formula & symmetry & theory & remark & net moment [μB/atom] & experimental value \\
\hline
RbCuZrTe₃ & P2₁/m, monoclinic & r²SCAN & - & 0.00 & - \\
BaSnI4 & P2/c & HSE & - & 0.00 & - \\
Bi2GeSe4 & R-3m & r²SCAN+D4 & - & 0.00 & - \\
RbTlCl₄ & I4₁/a, tetragonal & r²SCAN+rVV10 & - & 0.00 & - \\
Zr₄MoN₄ & I4/m, tetragonal & r²SCAN & - & 0.00 & - \\
YIn(BO3)2 & R-3 & HSE & - & 0.00 & - \\
MgInBr3 & Pnma & HSE06+D3 & - & 0.00 & - \\
rhodochrosite (MnCO3) & R-3c & r²SCAN & - & 0.00 & - \\
W₂FeB₂ & Immm, orthorhombic & r²SCAN & the magnetic order is undecided & 0.00 & - \\
Ba8HfTi7O24 & I4mm & r²SCANh & - & 0.00 & - \\
V₃W₃Si₂ & R32, rhombohedral & r²SCAN & - & 0.00 & - \\
CaRuRhSi₂ & I4̄m2, tetragonal & r²SCAN & - & 0.00 & - \\
Eu₃Si₆O₉N₄ & P3, trigonal & r²SCAN & the magnetic order is undecided & 0.95 & - \\
Ga₂Si₂O₇ & C2/m, monoclinic & r²SCAN & - & 0.00 & - \\
Sr₂Si₅N₈ & Pmn2₁, orthorhombic & r²SCAN+rVV10 & - & 0.00 & - \\
Tm3PbC & Pm-3m & r²SCAN & 4f moments left out & 0.00 & - \\
Ho₂MnSi₂ & C2/m, monoclinic & r²SCAN & 4f moments left out & 0.00 & - \\
AgZn₂InPo₄ & I4̄, tetragonal & r²SCAN & - & 0.00 & - \\
Y₂CuGe₃ & Fmmm, orthorhombic & r²SCAN+rVV10 & - & 0.00 & - \\
Sc₃ZnGa₃ & Cmcm, orthorhombic & r²SCAN & - & 0.00 & - \\
C15 HfFe2 & Fd-3m & r²SCAN & - & 1.23 & saturation moment per atom = 0.973 μB (MgCu2 type) \\
Zn3MnFe8O16 & R3m & r²SCAN+U & - & 0.00 & - \\
CaGaAlSe₄ & I4̄, tetragonal & r²SCAN & - & 0.00 & - \\
Nd₃AgSiSe₇ & P6₃, hexagonal & r²SCAN & 4f moments left out & 0.00 & - \\
ScSnH & P6̄m2, hexagonal & r²SCAN & - & 0.00 & - \\
ScPtIn & P6̄2m, hexagonal & r²SCAN & - & 0.00 & - \\
La₂FeRhSi₂ & P4̄m2, tetragonal & r²SCAN & - & 0.00 & - \\
Mg2AsN3 & Cmc21 & rev-vdW-DF2 & - & 0.00 & - \\
Y₈Ge₅Sb & I4̄, tetragonal & r²SCAN & the magnetic order is undecided & 0.05 & - \\
Sc₂BiTe & P6₃/mmc, hexagonal & r²SCAN & - & 0.00 & - \\
Nb₃Pd & Pm3̄n, cubic & r²SCAN & - & 0.00 & - \\
orthorhombic bismuth manganese trioxide & - & r²SCAN & - & 0.80 & BiMnO3 (monoclinic distorted perovskite, C2/c): saturation moment per atom = 0.784 μB (magnetization) \\